Al3YSrO7 [Cmm2] | HSE06 | calculated direct band gap: 6.18 eV
lithium aluminum disulfide (LiAlS2) [I-42d] | HSE06 | calculated direct band gap: 4.59 eV
SrCd3O4 [C2/m] | HSE06 | calculated direct band gap: 2.01 eV | crystal density: 7.29 g/cm³ | formation energy with respect to competing phases: 10 meV atom⁻¹
barium nitridoborate (Ba3B2N4) [P212121] | HSE06 | calculated direct band gap: 3.74 eV | calculated band gap including spin-orbit coupling: 3.55 eV
InSbTe [P21/m] | r2SCAN | calculated direct band gap: 0.94 eV
MgZrB2O6 [R-3] | HSE06 | calculated direct band gap: 6.22 eV | crystal density: 3.91 g/cm³ | formation energy with respect to competing phases: 28 meV atom⁻¹
CaIn2P2 [P63/mmc] | HSE06 | calculated direct band gap: 1.29 eV | calculated band gap including spin-orbit coupling: 1.13 eV | crystal density: 4.45 g/cm³ | formation energy with respect to competing phases: -56 meV atom⁻¹
Y2Si2O7 [P21/m] | HSE06 | calculated direct band gap: 7.21 eV
NdCsO2 [P63/mmc] | HSEsol (remark: 4f levels left out) | calculated direct band gap: 4.23 eV | calculated band gap including spin-orbit coupling: 4.10 eV
MgSiO3 post-perovskite [Cmcm] | HSE06 | calculated direct band gap: 7.06 eV [expt.: MgSiO3 (enstatite, Pbca): band gap = 8.8 eV (300 K, normal-incidence specular reflectance)]
HgDyCsTe3 [Cmcm] | HSE06 (remark: 4f levels left out) | calculated direct band gap: 1.71 eV | calculated band gap including spin-orbit coupling: 1.48 eV
AgZn2O4B [P21/c] | HSE06 | calculated direct band gap: 2.69 eV | calculated band gap including spin-orbit coupling: 2.64 eV
AlPrTeO6 [P-31c] | HSE06 (remark: 4f levels left out) | calculated direct band gap: 5.72 eV | calculated band gap including spin-orbit coupling: 5.59 eV
Cd2SrAs2 [P-3m1] | HSE06 | calculated direct band gap: 0.93 eV
LiGeSbTe3 [P1] | HSE06 | calculated direct band gap: 0.43 eV | calculated band gap including spin-orbit coupling: 0.36 eV
Ru3Sr2O10 [C2/m] | HSE06 | calculated direct band gap: 1.41 eV
pyrochlore lanthanum stannate | HSE06 | calculated direct band gap: 4.48 eV | calculated band gap including spin-orbit coupling: 4.46 eV | crystal density: 6.80 g/cm³ | formation energy with respect to competing phases: -112 meV atom⁻¹ [expt.: band gap = 4.3 eV (pyrochlore)]
KClF4 [I4/mcm] | HSE06 | calculated direct band gap: 5.57 eV
PtGeSb [Pbca] | HSE06 | calculated direct band gap: 0.46 eV | calculated band gap including spin-orbit coupling: 0.33 eV
K2P3 [Fmmm] | HSE06+D3 | calculated direct band gap: 1.27 eV | crystal density: 2.14 g/cm³ | formation energy with respect to competing phases: 0 meV atom⁻¹
orpiment (diarsenic trisulfide) [P21/c] | HSE06 | calculated direct band gap: 2.94 eV [expt.: As2S3 (phase not stated): smallest direct gap = 2.9 eV (single crystal, 10 K, strong direct-transition edge, optical absorption)]
HgMgS2 [I-42d] | HSE06 | calculated direct band gap: 2.30 eV
zinc platinocyanide (ZnPt(CN)4) [P42/mcm] | HSE06 | calculated direct band gap: 5.51 eV
InBi3Se6 [R3m] | HSE06 | calculated direct band gap: 0.97 eV | calculated band gap including spin-orbit coupling: 0.31 eV [expt.: Bi1.5In0.5Se3 (alloy, R-3m): band gap = 0.6 eV (film, optical)]
Be2Ge2AsP3 [C2] | HSE06 | calculated direct band gap: 1.80 eV | calculated band gap including spin-orbit coupling: 1.41 eV | crystal density: 3.83 g/cm³ | formation energy with respect to competing phases: 4 meV atom⁻¹
FeAsSe [P21/c] | r2SCANh | calculated direct band gap: 1.33 eV | calculated band gap including spin-orbit coupling: 1.18 eV | crystal density: 7.49 g/cm³ | formation energy with respect to competing phases: 272 meV atom⁻¹ [expt.: band gap = 0.6 eV (Arrhenius slope of resistivity), band gap = 0.6 eV (arsenopyrite type, ceramic, thermal gap, from resistivity at 600-900 K, resistivity vs temperature), density = 7.24 g/cm³ (arsenopyrite type, 298 K, X-ray density)]
Ca2GaSbO6 [R-3] | HSE06 | calculated direct band gap: 4.32 eV | calculated band gap including spin-orbit coupling: 4.16 eV
PrAsO4 [I41/a] | HSE06 (remark: 4f levels left out) | calculated direct band gap: 6.30 eV
chalcopyrite CuBSe2 | HSE06 | calculated direct band gap: 2.39 eV | calculated band gap including spin-orbit coupling: 2.35 eV
Cs2PtBr6O18 [R-3] | HSE06 | calculated direct band gap: 4.22 eV
PdSe2 [C2/c] | HSE06 | calculated direct band gap: 1.02 eV | calculated band gap including spin-orbit coupling: 0.89 eV | crystal density: 6.90 g/cm³ | formation energy with respect to competing phases: 36 meV atom⁻¹ [expt.: PdSe2 (distorted pyrite-type orthorhombic, Pbca): density = 6.77 g/cm³; PdSe2 (orthorhombic, Pbca): band gap = 0.4 eV (polycrystal, thermal gap, p-type)]
ZnMg5N4 [Pmmn] | r2SCANh | calculated direct band gap: 2.18 eV | crystal density: 3.35 g/cm³ | formation energy with respect to competing phases: 96 meV atom⁻¹